Simulation summary

Calculations on YMo2Si2C (P4/mmm) with LDA yield a DOS within ~0.4 eV of EF of 0.550 states/eV per atom.

With r²SCAN+D3(BJ)-ATM, we obtain for a nanosheet of GeP an ionisation energy of 6.01 eV.

Calculations on the (100) surface of La4SSe5 (Immm) (6.5 Å film) with r2SCAN yield a mean nearest-neighbour distance of 2.881 Å, an extent of the slab's atomic coordinates along the surface normal of 4.657 Å and a shortest nearest-neighbor distance of 2.842 Å.

Calculations on the (1 0 0) FeNb2 surface (I4/mmm) (7.8 Å film) with vdW-DF-C09 yield a theoretical E_gap of 0.00 eV.

With rMS-RPBEl, we obtain for Ge2ScY (Pmc2_1) a DOS within ~0.2 eV of EF of 0.465 states/eV per atom.

With r2SCAN, we obtain for a neutral Cu interstitial in AlAs4In5Sb2 (P1) (24-atom cell) a maximum atomic displacement in the host lattice of 0.229 Å.

With r2SCAN, we obtain for a Ga-for-Nb substitution in L10 IrNb (1 in 16) a DOS within ~0.4 eV of EF of 0.765 states/eV per atom.

Experimentally, PdSe2 (Pbca) has a volume of 21.20 Å³/atom (diffraction). Calculations on pyrite-type PdSe2 with rMS-RPBEl yield a mean atomic volume of 20.0 Å3/atom.

With HSE06, we obtain for the (0 0 1) Ca3N3Ta surface (Cmcm) (5.1 Å film) a mean nearest-neighbour distance of 2.148 Å, an extent of the slab's atomic coordinates along the surface normal of 2.574 Å and a shortest nearest-neighbor distance of 1.932 Å.

With r2SCAN, we obtain for Bi substituting for Sn in Sr4HgSn2 (R-3m) (1 in 8) a largest local magnetic moment (spin contribution) of 0.047 μ_B.

With r2SCAN, we obtain for a Sc-for-Pb substitution (site 2 of 2) in O4Pb3 (Pbam) (1 in 12) a lattice constant a of 6.806 Å, a cell parameter along the b axis of 10.18 Å, a c-axis lattice parameter of 3.460 Å, an average nearest-neighbor distance at the 6-coordinate dopant site of 2.252 Å and a per-atom volume change ΔV/V0 of 0.352 %.

With r2SCAN, we obtain for the (001) surface of Ni3Cu4 (C2/m) (15.6 Å film) a work function of 4.38 eV.

Calculations on the (1 0 0) Co3Ru2 surface (C2/m) (3.6 Å film) with LDA yield a net magnetic moment μ of 1.32 Bohr magnetons per atom.

With PBEsol, we obtain for Ag2Ba2Cu2SSe3 (Cm) a hole effective mass mh* harmonically averaged over directions of 0.506 m_e and a maximum zone-centre phonon frequency ω_max of the modelled cell of 361.8 cm^-1.

With HSE06, we obtain for HgInPSe (R3m) a theoretical largest eigenvalue gap in the neighborhood of the Fermi level of 0.594 eV and a theoretical electronic gap between occupied and empty levels of 0.594 eV.

Calculations on the neutral Ca vacancy (site 2 of 2) in AgCa2Se4Y (P2/m) (32-atom cell) with PBEsol yield a theoretical largest eigenvalue gap in the neighborhood of the Fermi level of 0.367 eV and a theoretical electronic gap between occupied and empty levels of 0.000 eV.

Calculations on a Pb-for-Sn substitution in Ag2HgSSnTe3 (Cm) (1 in 4) with HSE06 yield a ΔE_sub of 0.68 eV.

With PBEsol, we obtain for the (11-20) AlHfNiPd surface (P-6m2) (10.4 Å film) a surface energy σ of 2.10 J/m2.

Calculations on the (010) surface of Sr6SeTe5 (C2/m) (6.9 Å film) with PBEsol yield an E_vac − E_CBM of 2.87 eV.

With rMS-RPBEl, we obtain for the (001) surface of Mg4VO5 (I4/m) (8.5 Å film) (remark: not the ground state) an ionisation energy of 1.50 eV.

Calculations on AgI5Na4 (R-3m) with PET-OMat-S (machine-learned potential) yield a G_VRH of 6.81 GPa, a Young's modulus (Voigt–Reuss–Hill average) of 18.02 GPa, an elastic stiffness constant C11 of 24.86 GPa, an elastic stiffness constant C12 of 14.13 GPa, an elastic stiffness constant C13 of 11.78 GPa and an elastic stiffness constant C33 of 27.43 GPa.

Calculations on the (10-10) Ba2F6Mg surface (P-3m1) (5.0 Å film) with vdW-DF2 (remark: doubtful: the result may have an error that comes from the set-up or the analysis) yield an E_vac − E_CBM of 1.69 eV.

With r2SCAN, we obtain for the (11-20) surface of In5P3As2 (R-3m) (7.8 Å film) a surface energy σ of 0.61 J/m2.

With HSE06, we obtain for the (0 1 0) GeO4Sr2 surface (Fddd) (10.4 Å film) a mean nearest-neighbour distance of 1.940 Å, an extent of the slab's atomic coordinates along the surface normal of 9.700 Å and a shortest nearest-neighbor distance of 1.748 Å.

Calculations on the (1 1 0) C3N2Zr6 surface (C2/m) (14.1 Å film) with r2SCAN yield a mean nearest-neighbour distance of 2.199 Å, an extent of the slab's atomic coordinates along the surface normal of 13.13 Å and a shortest nearest-neighbor distance of 2.065 Å.

Calculations on the neutral Ge vacancy (site 7 of 7) in Ge7Si5Sn2 (P1) (28-atom cell) with HSE06 yield a theoretical electronic gap between occupied and empty levels of 0.000 eV.

Calculations on the (11-20) LuO3Y surface (R3c) (8.5 Å film) with r²SCAN+D3(BJ) yield an E_vac − E_CBM of 2.07 eV.

Calculations on the (1 0 1) Mg4NbPd5 surface (P4/mmm) (8.7 Å film) with PET-MAD-S 1.6 (machine-learned potential) yield a surface energy σ of 1.66 J/m2.

With HSE06, we obtain for CaBiSbO4 (Cm) a theoretical E_gap of 2.94 eV.

With PET-MAD-S 1.6 (machine-learned potential), we obtain for AgCdY10 (I4/mmm) a transverse sound velocity vt of the polycrystalline aggregate of 2.057 km s⁻¹ and a Debye temperature from elastic wave velocities of 218.3 K.

Calculations on Ba4BrC4Cl (C2) with vdW-DF-cx (remark: doubtful: the average over energy may be far from the value at the Fermi level itself, and can even change the other way) yield a DOS within ~0.4 eV of EF of 0.355 states/eV per atom.

Calculations on a Cl-for-Se substitution (next to 3 Ba and 3 La) in BaLa2Se3 (P-3m1) (1 in 12) with PBEsol yield a ΔE_sub of 0.34 eV.